Q: What does WC give for trigonal lithium niobate?
A: The atomic volume is 10.6 A^3/atom.
When LiNbO3 (R3c) is measured, the volume is 10.62 Å³/atom (293 K, diffraction).

Q: What does PBE+U give for RbVI₂O₈ (P1̄, triclinic)?
A: The magnetic moment is 0.00 μB per atom.

Task: estimate the HSE06@PBE result for a sheet of tungsten molybdenum selenide WMoSe₄ (uniaxial strain of +0.75% in the sheet plane, transverse to the shortest primitive vector).
Answer: electron affinity (EA) 3.27 eV

Task: estimate the PBE+U result for the cesium indium iron oxide Cs₂In₂Fe₂O₇ (P3̄1m, trigonal).
Answer: cell parameter a 5.580 angstrom and unit cell dimension c 7.442 angstrom

Q: What does DFT (PBE) give for Au₂BiSbS₄ (Cc, monoclinic) (uniaxial [001] strain of +1.5%, laterally clamped)?
A: The orientationally averaged effective hole mass (harmonic average) is 0.644 mₑ, the strain-induced change in total energy is 0.289 meV per atom and the uniaxial normal stress (compression negative) is 0.186 GPa.

Q: What does SevenNet-0 (machine-learned potential) give for the gallium aluminum oxide Ga₃AlO₆ (Cm, monoclinic) (under +4.5% shear between [100] and [010])?
A: The strain-induced change in total energy is 5.888 meV per atom and the shear stress component is 3.981 GPa.

Q: What does revPBE give for the magnesium cadmium selenide MgCd₃Se₄ (Amm2, orthorhombic) (uniaxial strain ∥ [100]: +3%)?
A: The atomic volume is 30.2 A^3/atom.

Task: estimate the DFT (r2SCAN) result for the tungsten molybdenum nitride WMoN₂ (P3m1, trigonal).
Answer: DOS near EF (about ±0.2 eV) 0.625 states/eV per atom

Task: estimate the r2SCAN+D3(BJ) result for Ga2AlPAs2 (I-4m2) (-2.4% biaxial strain in the (100) plane).
Answer: average electron effective mass 0.35 mₑ

Q: What does PET-OMat-S (machine-learned potential) give for titanium orthosilicate (TiSiO₄) (Cmmm, orthorhombic) (-0.75% (010) biaxial strain)?
A: The atomic volume is 9.2 A^3/atom.

Q: What does DFT (PBEsol) give for the Co-Pd compound Co₂Pd (Immm, orthorhombic) (-3% (001) biaxial strain)?
A: The atomic volume is 11.6 A^3/atom.

Q: What does DFT (r2SCAN) give for GaB₂N₂P (P3m1, trigonal)?
A: The incompressibility is 213 GPa.